DFT results

compound & space group & system & method & calculated smallest direct gap [eV] & expt. \\
\hline
tetragonal hafnium germanate (HfGeO$_{4}$) & P$\bar{4}$m2 & P = 5 GPa & DFT (PBE) & 1.336 & - \\
cubic potassium niobate & - & - & rev-vdW-DF2 & 2.134 & - \\
cubic silver tantalate & - & -1% (001) biaxial strain & DFT-LDA & 2.011 & - \\
Hf3ZrO8 & P-42m & - & DFT-LDA & 4.352 & - \\
tetragonal ordered Hf$_{0.5}$Ti$_{0.5}$O$_{2}$ & P$\bar{4}$m2 & same cell size and shape as HfZrO$_{4}$ & SCAN & 2.641 & - \\
trigonal HfSnS$_{4}$ & P$\bar{3}$m1 & same cell size and shape as SnPtS$_{4}$ & GW (G0W0 from PBEsol) & 2.221 & - \\
wurtzite SnC & P63mc & -0.75% biaxial strain in the (0001) plane & PBE0@PBE & 2.196 & - \\
wurtzite AlSb & P63mc & - & r2SCAN0 & 2.555 & AlSb (zincblende, F-43m): smallest direct gap 2.2 eV (300 K) \\
Ga3AlAs4 & P-4m2 & +2% biaxial strain in the (001) plane, other dimensions held & r2SCAN+D3(BJ) & 1.028 & Ga0.75Al0.25As (alloy, F-43m): band gap 1.81 eV (film, 300 K, direct, reflectivity) \\
Sr2MgSn2O7 & P-421m & - & LAK & 2.992 & - \\
monoclinic GaLiSiO$_{4}$ & C2/m & P = 4 GPa & PBE0@PBE & 6.439 & - \\
α-germanium nitride & - & under uniaxial strain of -1% in the [0001] direction & DFT (PBE) & 2.008 & - \\
titanium disulfide (TiS$_{2}$) & - & freestanding sheet, same cell size and shape as TiSe$_{2}$ & HSE03 & 1.114 & - \\
cubic carbon (C) & Fd$\bar{3}$m & - & DFT-LDA & 5.640 & smallest direct gap 7.3 eV (ultraviolet reflectance with Kramers-Kronig analysis) \\
rhombohedral TaBiBa$_{2}$O$_{6}$ & R$\bar{3}$ & biaxially strained by +2% in the (0001) plane, cell otherwise fixed & HSE06 hybrid DFT & 3.675 & TaBiBa2O6 (R-3): band gap 3.2 eV (film, 40 nm, optical absorption) \\
monoclinic Bi$_{2}$Cd$_{2}$O$_{7}$ & C2/m & - & r2SCAN meta-GGA & 0.622 & - \\
NaKCl2 & P4/mmm & - & HSE06@PBE & 6.067 & - \\
tetragonal HfAl$_{2}$PbO$_{6}$ & P4/mmm & - & HSEsol & 4.009 & - \\
wurtzite zinc sulfide & - & - & PBE+D3(BJ) & 2.448 & band gap 3.91 eV (2H, 2 K, gap at Gamma) \\
InAlO3 & Imma & +2% biaxial strain in the (010) plane & optB88-vdW & 1.518 & - \\
cubic barium titanate & Pm$\bar{3}$m & under uniaxial strain of -1% in the [001] direction & GW (G0W0 from PBE) & 3.188 & unstrained BaTiO3 (Pm-3m): band gap 3.41 eV (thermal gap from high-temperature equilibrium conductivity (above 600 C), conductivity minimum vs PO2) \\
orthorhombic MgSiN2 & Pna21 & -1% biaxial strain in the (100) plane & HSE06@PBE & 6.064 & MgSiN2 (Pna21): smallest direct gap 6.35 eV (film, optical transmittance) \\
PbFCl-type SrFCl & - & - & PBE+rVV10L & 5.874 & - \\
rhombohedral ScSbSe$_{2}$Te & R3m & - & HSE03 & 1.360 & - \\